First-principles data

When hexagonal xenon (space group P6₃/mmc) is calculated with rVV10, the lowest q = 0 optical phonon frequency ν_opt (minus sign if imaginary) is 24.68 1/cm.

We ran DFT-PBEsol on monoclinic ordered Ta₀.₅Nb₀.₅OI₃ (space group Cm) (remark: doubtful: it includes the strain energy of another functional's geometry) and found that its mixing energy relative to NbOI₃ and TaOI₃ in the C2/m structure is -0.226 meV/atom.

When Al3BP3As (space group Pmm2) (-0.5% biaxial strain in the (001) plane) is calculated with PET-OMat-S (machine-learned potential), the average lattice thermal conductivity at 300 K is 30.55 W/(m·K) and the lattice thermal conductivity (κxx + κyy + κzz)/3 at 300 K with one isotope per element is 30.65 W/(m·K).

We ran DFT-HSE06 on trigonal Pt₃Au₂Cu intermetallic (space group P-3m1) (-1.5% uniaxial strain along [1-100]) and found that its mean atomic volume is 15 Å^3/atom.

When rhombohedral Sb₂Se₂Te (space group R-3m) is calculated with PET-OMat-S+D3(BJ) (machine-learned potential), the lowest q = 0 optical phonon frequency ν_opt (minus sign if imaginary) is 62.22 1/cm.

We ran SOGGA on Na2ScO6Br (space group R-3) and found that its B0 is 130 GPa.

When orthorhombic tridymite (silica) (space group C222₁) (-1% biaxial strain in the (001) plane) is calculated with DFT-r2SCAN, the calculated minimum vertical band gap is 6.383 eV. Experiment gives unstrained SiO2 (P42/mnm) an optical gap of 8.75 eV (single crystal, 290 K, optical absorption threshold).

We ran MS2 on cubic Ta₂WAl intermetallic (space group Fm-3m) and found that its enthalpy of formation is 0.0 eV/atom.

We ran PET-MAD-S 1.6 (machine-learned potential) on W2Ru6Al3Ga (space group I4mm) and found that its ΘD (elastic) is 419.3 K.

We ran PBEsol+DMFT on tetragonal SRO (space group I4/mcm) (+2% uniaxial strain along [001]) and found that its calculated band gap Eg is 0.0 eV. When unstrained SrRuO3 (Pnma) is measured, the band gap is 0 eV (a metal, no gap).

We ran TM on trigonal dimolybdenum carbide (space group P-31m) and found that its enthalpy of formation is -0.2 eV/atom. Experiment gives Mo2C (phase not stated) a formation enthalpy of -45.56 kJ/mol (298 K).

We ran DFT-r2SCAN on Li2Nb2Se3S (space group P3m1) (-3% uniaxial strain along [11-20]) (remark: without LO-TO splitting) and found that its ω_max(Γ) is 422 1/cm.

We ran DFT-HSE06 on trigonal SrClI (space group P3m1) and found that its calculated minimum vertical band gap is 5.197 eV.

When monoclinic Sn₃Si₃GeC₃ (space group Cm) is calculated with DFT-r2SCAN, the mean atomic volume is 17 Å^3/atom.

We ran PET-OMAD-S (machine-learned potential) on trigonal Y₃PdAg₂ intermetallic (space group P-3m1) and found that its Hill-averaged shear modulus GH is 29.73 GPa, its E_VRH is 79.17 GPa, its elastic stiffness c11 is 120.6 GPa, its elastic stiffness c12 is 61.66 GPa, its elastic stiffness c13 is 53.17 GPa and its elastic stiffness c33 is 127.2 GPa.

When tetragonal AgHg₂BSe₄ (space group I-4) (-0.8% biaxial strain in the (001) plane) is calculated with MACE-MPA-0 (machine-learned potential) (remark: without LO-TO splitting), the ω_max(Γ) is 486 1/cm.